DFT results

We ran vdW-DF-cx on K3SmAs2S8 (#15) and found that its ΔHf is -0.96 eV atom⁻¹.
We ran GGA-PBE on chromium difluoride (#14) and found that its ΔHf is -2.22 eV atom⁻¹. As measured, it has a formation enthalpy of -778 kJ/mol, or -2.688 eV/atom (298 K).
We ran vdW-DF2 on Pb2VO2(SeO3)2Cl (P21) and found that its ΔHf is -1.54 eV atom⁻¹.
When B2 ScAu is calculated with r²SCAN+rVV10, the ΔHf is -0.85 eV atom⁻¹. Measurements on it find a formation enthalpy of -152 kJ/mol.
When SrO2 (I4/mmm) is calculated with HSEsol, the ΔHf is -2.00 eV atom⁻¹. When it is measured, the formation enthalpy is -641.42 kJ/mol, or -2.216 eV/atom (298 K).
When Pb4FeSb6S14 (P21/c) is calculated with GGA-PBE, the ΔHf is -0.34 eV atom⁻¹.
We ran r²SCAN+rVV10, corrected for spin-orbit coupling on L12 CoPt3 and found that its ΔHf is -0.11 eV atom⁻¹.
We ran GGA-PBE on RhSn2 (I4/mcm) and found that its ΔHf is -0.38 eV atom⁻¹.
We ran SCAN on Au2HfAl (#225) and found that its ΔHf is -0.73 eV atom⁻¹.
We ran vdW-DF-cx on orthorhombic lead hafnate (#55) and found that its ΔHf is -2.64 eV atom⁻¹.
When rocksalt quicklime is calculated with r²SCAN0, the ΔHf is -3.21 eV atom⁻¹. As measured, it has a formation enthalpy of -635.5 kJ/mol (NaCl type).
When vacancy-ordered double perovskite cesium hexaiodotellurate is calculated with r²SCANh, the ΔHf is -0.96 eV atom⁻¹.
We ran r²SCAN+D3 on orthorhombic NGO and found that its ΔHf is -2.98 eV atom⁻¹.
When vuorelainenite (MnV2O4) is calculated with GGA-PBE, the ΔHf is -2.02 eV atom⁻¹.
When alpha-ThC2 (C2/c) is calculated with LAK, the ΔHf is -0.34 eV atom⁻¹. Experimentally, it has a formation enthalpy of -117.2 kJ/mol, or -0.4049 eV/atom (monoclinic, 298 K).
When BaCoF4 (Cmc21) is calculated with B3LYP, the ΔHf is -3.39 eV atom⁻¹.
We ran MACE-MPA-0 (a learned potential that was trained on PBE), at its own relaxed structure and not DFT's on ScAg2 (I4/mmm) and found that its ΔHf is -0.31 eV atom⁻¹.
We ran AM05 on LaRh (#63) and found that its ΔHf is -0.63 eV atom⁻¹. Experimentally, it has a formation enthalpy of -113 kJ/mol (298 K, high temperature calorimetry).
We ran revTPSS on C12A7 (#82) and found that its ΔHf is -3.06 eV atom⁻¹. In the lab, Ca12Al14O33 (I-43d) shows a formation enthalpy of -19374 kJ/mol (298 K).
We ran BEEF-vdW on Rb4Ge(P2Se6)2 (Pca21) and found that its ΔHf is -0.57 eV atom⁻¹.
When CsGdCdSe3 (#63) is calculated with GGA-PBEsol, the ΔHf is -1.37 eV atom⁻¹.
When rutile lead(IV) oxide is calculated with r²SCAN+D3, the ΔHf is -1.00 eV atom⁻¹. Measurements on it find a formation enthalpy of -277.4 kJ/mol (plattnerite, 298.15 K).
We ran MACE-MPA-0 (a learned potential that was trained on PBE), at its own relaxed structure and not DFT's on L21 Co2TiSn and found that its ΔHf is -0.36 eV atom⁻¹. Experiment gives Co2TiSn (Fm-3m) a formation enthalpy of -154 kJ/mol (powder, 298 K, high-temperature direct synthesis calorimetry).
When defect chalcopyrite mercury gallium selenide is calculated with OFR2, the ΔHf is -0.54 eV atom⁻¹.